{"compound": "CaFeO2Cl", "space_group": "C2/m", "system": "at 300 K", "method": "r²SCAN+U", "phononic part of the thermal conductivity for heat flow along the crystallographic a axis [W/m·K]": 5.5, "κ_L along b [W/m·K]": 7.0, "lattice part of the thermal conductivity along c [W/m·K]": 2.6}
{"compound": "GaInO5Zn2", "space_group": "P63/mmc", "system": "at a temperature of 600 K", "method": "r²SCAN", "phononic part of the thermal conductivity for heat flow along the crystallographic a axis [W/m·K]": 12, "κ_L along b [W/m·K]": 12, "lattice part of the thermal conductivity along c [W/m·K]": 7.0}
{"compound": "Ca2MgSb2", "space_group": "Cmc21", "system": "at a temperature of 300 K", "method": "r²SCAN+rVV10", "phononic part of the thermal conductivity for heat flow along the crystallographic a axis [W/m·K]": 2.5, "κ_L along b [W/m·K]": 1.6, "lattice part of the thermal conductivity along c [W/m·K]": 1.6}
{"compound": "wurtz-stannite CdGeLi2O4", "system": "at a temperature of 600 K", "method": "r²SCAN", "κ_lat [W/m·K]": 3.3, "κ_L (isotopically pure) [W/m·K]": 3.3, "polycrystalline lattice thermal conductivity (100 nm grain size) [W/m·K]": 2.5, "lattice thermal diffusivity [mm²/s]": 0.99, "constant-volume heat capacity [MJ/(m³ K)]": 3.27, "heat-capacity-weighted anharmonic linewidth-to-frequency ratio in percent": 4.5}
{"compound": "AlBa2O6Ru", "space_group": "R-3m", "system": "at a temperature of 300 K", "method": "r²SCAN", "phononic part of the thermal conductivity for heat flow along the crystallographic a axis [W/m·K]": 4.7, "κ_L along b [W/m·K]": 4.7, "lattice part of the thermal conductivity along c [W/m·K]": 5.9}
{"compound": "Ba2Ge", "space_group": "Pnma", "system": "at a temperature of 300 K", "method": "r²SCAN", "κ_lat [W/m·K]": 0.82, "κ_L (isotopically pure) [W/m·K]": 0.83, "polycrystalline lattice thermal conductivity (100 nm grain size) [W/m·K]": 0.67, "lattice thermal diffusivity [mm²/s]": 0.78, "constant-volume heat capacity [MJ/(m³ K)]": 1.05, "heat-capacity-weighted anharmonic linewidth-to-frequency ratio in percent": 3.3}
{"compound": "Cr3MoSe8", "space_group": "Pm", "system": "at 300 K", "method": "r²SCAN+rVV10", "remark": "metallic, and in good metals electrons carry most of the heat; the lattice part leaves out scattering by electrons, so may be too high", "phononic part of the thermal conductivity for heat flow along the crystallographic a axis [W/m·K]": 29, "κ_L along b [W/m·K]": 35, "lattice part of the thermal conductivity along c [W/m·K]": 2.0}
{"compound": "MgMnN2", "space_group": "R-3m", "system": "at a temperature of 300 K", "method": "r²SCAN", "κ_lat [W/m·K]": 33, "κ_L (isotopically pure) [W/m·K]": 35, "polycrystalline lattice thermal conductivity (100 nm grain size) [W/m·K]": 20, "lattice thermal diffusivity [mm²/s]": 10, "constant-volume heat capacity [MJ/(m³ K)]": 3.24, "heat-capacity-weighted anharmonic linewidth-to-frequency ratio in percent": 0.71}
{"compound": "CaMnO8Se2", "space_group": "I-4m2", "system": "at a temperature of 300 K", "method": "r²SCAN+U", "phononic part of the thermal conductivity for heat flow along the crystallographic a axis [W/m·K]": 1.5, "κ_L along b [W/m·K]": 1.5, "lattice part of the thermal conductivity along c [W/m·K]": 1.9}
{"compound": "AlO3Yb perovskite", "system": "at a temperature of 600 K", "method": "r²SCAN", "phononic part of the thermal conductivity for heat flow along the crystallographic a axis [W/m·K]": 4.6, "κ_L along b [W/m·K]": 5.4, "lattice part of the thermal conductivity along c [W/m·K]": 5.1}
{"compound": "RbAlF4", "space_group": "Pmmn", "system": "at 300 K", "method": "r²SCAN", "phononic part of the thermal conductivity for heat flow along the crystallographic a axis [W/m·K]": 3.9, "κ_L along b [W/m·K]": 4.0, "lattice part of the thermal conductivity along c [W/m·K]": 1.1}
{"compound": "PtS2", "space_group": "R-3m", "system": "at 300 K", "method": "r²SCAN+rVV10", "κ_lat [W/m·K]": 86, "κ_L (isotopically pure) [W/m·K]": 88, "polycrystalline lattice thermal conductivity (100 nm grain size) [W/m·K]": 28, "lattice thermal diffusivity [mm²/s]": 46, "constant-volume heat capacity [MJ/(m³ K)]": 1.88, "heat-capacity-weighted anharmonic linewidth-to-frequency ratio in percent": 0.24, "observed": "PtS2 (P-3m1): thermal conductivity 85.6 W/(m K) (film, 4 nm, in the basal plane, 295 K, optothermal Raman)"}
{"compound": "Zn2SnSiAs4", "space_group": "I-42m", "system": "at 300 K", "method": "r²SCAN", "κ_lat [W/m·K]": 17, "κ_L (isotopically pure) [W/m·K]": 18, "polycrystalline lattice thermal conductivity (100 nm grain size) [W/m·K]": 6.5, "lattice thermal diffusivity [mm²/s]": 10, "constant-volume heat capacity [MJ/(m³ K)]": 1.65, "heat-capacity-weighted anharmonic linewidth-to-frequency ratio in percent": 0.61}
{"compound": "CrF4In", "space_group": "C2/c", "system": "at a temperature of 300 K", "method": "r²SCAN+U", "κ_lat [W/m·K]": 1.6, "κ_L (isotopically pure) [W/m·K]": 1.6, "polycrystalline lattice thermal conductivity (100 nm grain size) [W/m·K]": 1.5, "lattice thermal diffusivity [mm²/s]": 0.64, "constant-volume heat capacity [MJ/(m³ K)]": 2.48, "heat-capacity-weighted anharmonic linewidth-to-frequency ratio in percent": 6.6}
{"compound": "Cr2CuO8Sr", "space_group": "P-1", "system": "at a temperature of 300 K", "method": "r²SCAN", "κ_lat [W/m·K]": 1.3, "κ_L (isotopically pure) [W/m·K]": 1.3, "polycrystalline lattice thermal conductivity (100 nm grain size) [W/m·K]": 1.2, "lattice thermal diffusivity [mm²/s]": 0.52, "constant-volume heat capacity [MJ/(m³ K)]": 2.45, "heat-capacity-weighted anharmonic linewidth-to-frequency ratio in percent": 6.2}
{"compound": "La2CrO2Se2", "space_group": "P-1", "system": "at 600 K", "method": "r²SCAN", "κ_lat [W/m·K]": 1.6, "κ_L (isotopically pure) [W/m·K]": 1.6, "polycrystalline lattice thermal conductivity (100 nm grain size) [W/m·K]": 1.4, "lattice thermal diffusivity [mm²/s]": 0.82, "constant-volume heat capacity [MJ/(m³ K)]": 2.00, "heat-capacity-weighted anharmonic linewidth-to-frequency ratio in percent": 5.2}
{"compound": "Zn2SeS", "space_group": "P3m1", "system": "at 600 K", "method": "r²SCAN", "κ_lat [W/m·K]": 7.6, "κ_L (isotopically pure) [W/m·K]": 7.8, "polycrystalline lattice thermal conductivity (100 nm grain size) [W/m·K]": 3.9, "lattice thermal diffusivity [mm²/s]": 4.0, "constant-volume heat capacity [MJ/(m³ K)]": 1.92, "heat-capacity-weighted anharmonic linewidth-to-frequency ratio in percent": 3.9}
{"compound": "CrF6Mo", "space_group": "R-3", "system": "at a temperature of 300 K", "method": "r²SCAN+U", "κ_lat [W/m·K]": 11, "κ_L (isotopically pure) [W/m·K]": 11, "polycrystalline lattice thermal conductivity (100 nm grain size) [W/m·K]": 7.8, "lattice thermal diffusivity [mm²/s]": 4.3, "constant-volume heat capacity [MJ/(m³ K)]": 2.61, "heat-capacity-weighted anharmonic linewidth-to-frequency ratio in percent": 1.7}
{"compound": "As2In2Sr", "space_group": "P63/mmc", "system": "at a temperature of 300 K", "method": "r²SCAN+rVV10", "phononic part of the thermal conductivity for heat flow along the crystallographic a axis [W/m·K]": 5.9, "κ_L along b [W/m·K]": 5.9, "lattice part of the thermal conductivity along c [W/m·K]": 4.3}
{"compound": "ordered CdGeAs0.5P1.5", "space_group": "C2", "system": "at a temperature of 600 K", "method": "r²SCAN", "phononic part of the thermal conductivity for heat flow along the crystallographic a axis [W/m·K]": 4.7, "κ_L along b [W/m·K]": 4.3, "lattice part of the thermal conductivity along c [W/m·K]": 4.9}
{"compound": "GeSe2Sr", "space_group": "Pmc21", "system": "at a temperature of 600 K", "method": "r²SCAN+rVV10", "phononic part of the thermal conductivity for heat flow along the crystallographic a axis [W/m·K]": 1.6, "κ_L along b [W/m·K]": 1.2, "lattice part of the thermal conductivity along c [W/m·K]": 0.83}
{"compound": "Ag2CdSSiTe3", "space_group": "Cm", "system": "at a temperature of 300 K", "method": "r²SCAN+rVV10", "phononic part of the thermal conductivity for heat flow along the crystallographic a axis [W/m·K]": 0.62, "κ_L along b [W/m·K]": 0.57, "lattice part of the thermal conductivity along c [W/m·K]": 0.58}
{"compound": "Ga2S3SeZn", "space_group": "P1", "system": "at a temperature of 300 K", "method": "r²SCAN", "phononic part of the thermal conductivity for heat flow along the crystallographic a axis [W/m·K]": 11, "κ_L along b [W/m·K]": 11, "lattice part of the thermal conductivity along c [W/m·K]": 13}
{"compound": "Al2Mg3N4", "space_group": "C2/c", "system": "at a temperature of 300 K", "method": "r²SCAN", "phononic part of the thermal conductivity for heat flow along the crystallographic a axis [W/m·K]": 8.5, "κ_L along b [W/m·K]": 8.9, "lattice part of the thermal conductivity along c [W/m·K]": 10}